First-principles data

Crystal  Space group  Case  Functional  Volume [Å^3/atom]  experimental value
hexagonal Sr₃AsP₂  P6̄2m, hexagonal  -  HSE06  29  -
hexagonal LaIr₅  P6/mmm, hexagonal  -  PBEsol  17  volume = 17.63 Å³/atom (diffraction)
tetragonal Ag₂HgGeTe₄  I4̄, tetragonal  -  r²SCAN+rVV10  32  -
triclinic Ga₁₈O₁₉(AsO₄)₅(NO₃)  P1, triclinic  -  HSEsol  11  -
Ta2Co  I4/mcm  -  r2SCAN  15  volume = 15.49 Å³/atom (diffraction)
TaGa  P4/mmm  -  r2SCAN  16  -
monoclinic Pb₂MnReO₆  C2/m, monoclinic  -  r2SCAN  13  -
LiY27B53  P-6m2  -  PBEsol  12  -
tetragonal CoNi₁₂Ge₃  P4/mmm, tetragonal  -  r2SCAN  11  -
triclinic WZn₇Ge₈As₁₂P₄  P1, triclinic  -  r2SCAN  22  -
tetragonal Co₃Ni₄  I4/mmm, tetragonal  -  r2SCAN  11  -
ZrFeP  Pnma  -  r2SCAN  15  -
tetragonal V₂Pd₃  I4/mmm, tetragonal  -  r2SCAN  15  -
orthorhombic Ca₄Mn₃O₁₀  Pbca, orthorhombic  -  r²SCAN+U  11  -
monoclinic Zn₁₆Ti₅Ge₃O₃₂  C2/m, monoclinic  no spin  r²SCANh  11  -
tetragonal ordered CuIn₀.₅Al₀.₅Se₂  I4̄, tetragonal  -  HSE06  23  -